{"compound": "NbNiGe", "space_group": "P63mc", "method": "PBEsol", "bulk modulus [GPa]": 184}
{"compound": "InP", "space_group": "P4_2/mnm", "experimental value": "InP (F-43m): bulk modulus 71 GPa (from measured elastic constants)", "method": "PBEsol", "bulk modulus [GPa]": 61}
{"compound": "Nb3IrNi2", "space_group": "P4/mmm", "method": "PET-OMat-S (machine-learned potential)", "bulk modulus [GPa]": 199}
{"compound": "RbLiS", "space_group": "P4/nmm", "method": "PET-OMAD-S (machine-learned potential)", "bulk modulus [GPa]": 26}
{"compound": "BaLaAuGa", "space_group": "F-43m", "method": "PET-OMat-S (machine-learned potential)", "bulk modulus [GPa]": 43}
{"compound": "TlGa3Al2P6", "space_group": "P3m1", "method": "MACE-MPA-0 (machine-learned potential)", "bulk modulus [GPa]": 80}
{"compound": "Sn3TiS7Te", "space_group": "P3m1", "method": "r2SCAN+D3(BJ)", "bulk modulus [GPa]": 35}
{"compound": "Be2Cd2SeS3", "space_group": "Pm", "method": "PBEsol", "bulk modulus [GPa]": 70}
{"compound": "Ta5Pt", "space_group": "Cmmm", "method": "r²SCAN", "bulk modulus [GPa]": 224}
{"compound": "NaScS2", "space_group": "P-3m1", "method": "PBEsol", "bulk modulus [GPa]": 55}
{"compound": "Ti4TaMo3Al2", "space_group": "P4mm", "method": "MACE-MPA-0 (machine-learned potential)", "bulk modulus [GPa]": 145}
{"compound": "PdPt3Ge4", "space_group": "Pm", "method": "PET-MAD-S 1.6 (machine-learned potential)", "bulk modulus [GPa]": 134}
{"compound": "LiBaBi", "space_group": "P4/nmm", "method": "PBEsol", "bulk modulus [GPa]": 30}
{"compound": "AgIn5S8", "space_group": "P-42m", "method": "PET-MAD-S 1.6 (machine-learned potential)", "bulk modulus [GPa]": 32}
{"compound": "Ta3Mo5", "space_group": "Im-3m", "method": "PBEsol", "bulk modulus [GPa]": 256}
{"compound": "NiPdO2", "space_group": "I4_122", "method": "r²SCAN", "bulk modulus [GPa]": 196}
{"compound": "Cd2Mg4S3Se3", "space_group": "P3m1", "method": "PET-MAD-S 1.6 (machine-learned potential)", "bulk modulus [GPa]": 53}
{"compound": "Cs4AuAgAs2", "space_group": "C2/m", "method": "PET-MAD-S 1.6 (machine-learned potential)", "bulk modulus [GPa]": 18}
{"compound": "Ir2ZnGa", "space_group": "P4/mmm", "method": "LDA", "bulk modulus [GPa]": 263}
{"compound": "Fr2MgH4", "space_group": "I4/mmm", "method": "PBEsol", "bulk modulus [GPa]": 17}
{"compound": "W3MoO8", "space_group": "Pmm2", "method": "HSE06+D3(BJ)", "bulk modulus [GPa]": 134}
{"compound": "Ta5Mo3", "space_group": "Im-3m", "method": "LDA", "bulk modulus [GPa]": 246}
{"compound": "BaRhAl4Si2", "space_group": "P4/mmm", "method": "PBEsol", "bulk modulus [GPa]": 93}
{"compound": "Ba4NiZn", "space_group": "P4/mmm", "method": "PBEsol", "bulk modulus [GPa]": 17}
{"compound": "Ba2CaLaSb2", "space_group": "P-4m2", "method": "PET-MAD-S 1.6 (machine-learned potential)", "remark": "doubtful: the cell is unstable against strain in DFT", "bulk modulus [GPa]": 34}
{"compound": "Sc2InAlN4", "space_group": "R-3m", "method": "PET-OMAD-S (machine-learned potential)", "bulk modulus [GPa]": 204}
{"compound": "Ti2VRh", "space_group": "P4/mmm", "method": "PBEsol", "bulk modulus [GPa]": 181}
{"compound": "Ba3SSe2", "space_group": "P-3m1", "method": "MACE-MPA-0+D3(BJ) (machine-learned potential)", "bulk modulus [GPa]": 44}
{"compound": "MgTaPt6", "space_group": "Cmmm", "method": "HSE06", "bulk modulus [GPa]": 241}
{"compound": "La2SeSHF", "space_group": "P3m1", "system": "1 + 1 superlattice", "method": "SevenNet-l3i5 (machine-learned potential)", "bulk modulus [GPa]": 76}
{"compound": "NbRh3Ge2", "space_group": "P4/mmm", "method": "HSE06", "bulk modulus [GPa]": 226}
{"compound": "CaRhSn", "space_group": "P4/nmm", "method": "HSE12s", "bulk modulus [GPa]": 66}